## TiMoAl<sub>4</sub> [Amm2, orthorhombic], silicon replacing aluminum (site 3 of 4), on 1 of 24 sublattice sites
DFT (r2SCAN) results
cell length a: 3.890 Å
unit-cell edge length b: 3.869 Å
c: 12.13 Å
average of the 12 shortest interatomic distances from the doping site: 2.789 Å
relative variation of the volume per atom: -0.395 %

## Ge<sub>2</sub>Sc<sub>2</sub>Te<sub>5</sub> [P-3m1, trigonal], neutral hydrogen interstitial defect, 36-atom supercell, elemental reference states
rVV10 results
defect formation enthalpy ΔH<sub>f</sub>: 2.06 eV

## indium phosphide, (110) facet, d<sub>slab</sub> = 12.6 Å
RPBE+D3(BJ) results
remark: doubtful: it includes the strain energy of another functional's geometry
surface energy γ: 0.99 J/m2
measured: surface energy = 0.86 J/m² (single crystal, (110) face, indentation bend fracture)

## WRuO<sub>4</sub> [Cmmm, orthorhombic], (100) facet, d<sub>slab</sub> = 13.6 Å
DFT (PBE) results
surface energy γ: 1.23 J/m2

## K2PbP3 [R-3m]
PET-OMat-S (machine-learned potential) results
shear modulus (VRH average): 20.19 GPa
polycrystalline Young's modulus (Hill): 51.48 GPa
maximum phonon frequency at Γ (simulation cell): 173.5 cm^-1
Poisson's ratio from the Hill-averaged bulk and shear moduli: 0.275
polycrystalline longitudinal elastic wave velocity v<sub>l</sub>: 3.899 km/s
speed of sound (shear waves, polycrystal): 2.172 km/s

## Ge4Si [C2/m], (100) surface, 5.7 Å film, hydrogen-capped
DFT (PBEsol) results
calculated band gap: 1.53 eV
measured: bulk Ge0.8Si0.2 (alloy, Fd-3m): band gap = 0.86 eV (single crystal)

## TiNb<sub>2</sub>MoSi<sub>8</sub> [C222, orthorhombic]
DFT (r2SCAN) results
density of states N(E) averaged over approximately E<sub>F</sub> ± 0.4 eV: 0.340 states/eV per atom

## ordered CaGeSe<sub>1.5</sub>Te<sub>1.5</sub> [Cm, monoclinic], (010) facet, d<sub>slab</sub> = 4.8 Å
PET-OMAD-S (machine-learned potential) results
surface energy γ: 0.26 J/m2

## Pb<sub>2</sub>SnSeTe<sub>2</sub> [Imm2, orthorhombic], (100) facet, d<sub>slab</sub> = 4.4 Å
DFT (r2SCAN) results
surface energy γ: 0.20 J/m2

## SiO2 [Pna21], (010) surface, 10.6 Å film
revPBE results
remark: doubtful: it includes the strain energy of another functional's geometry
surface energy γ: 1.77 J/m2
measured: SiO2 (phase not stated): mean surface energy = 0.287 J/m²

## Au3In2Ga4 [P-3m1], (10-10) surface, 7.7 Å film
DFT (PBEsol) results
average nearest-neighbor distance: 2.620 Å
slab thickness between the outermost nuclei: 6.576 Å
minimum distance between any two atoms: 2.545 Å

## ordered InGa<sub>0.5</sub>Al<sub>0.5</sub>O<sub>3</sub> [R3, rhombohedral], neutral antisite aluminum on the indium sublattice (site 1 of 2), 40-atom supercell, elemental reference states
MACE-MPA-0 (machine-learned potential) results
defect formation enthalpy ΔH<sub>f</sub>: -2.93 eV

## InBP<sub>2</sub> [P3m1, trigonal], (11-20) facet, d<sub>slab</sub> = 7.3 Å
DFT (PBEsol) results
electron affinity χ: 4.40 eV

## LaY2LuO6 [P3m1], (11-20) surface, 5.5 Å film
DFT (PBEsol) results
electron affinity χ: 1.44 eV

## GaAlO<sub>3</sub> [R-3, rhombohedral]
DFT (PBEsol) results
calculated direct band gap: 4.189 eV
measured: GaAlO3 (alloy, R-3c): band gap = 6.45 eV (film, XPS energy-loss onset)

## GaPO4 [I-4], (100) surface, 10.0 Å film
DFT-LDA results
electron affinity χ: 5.70 eV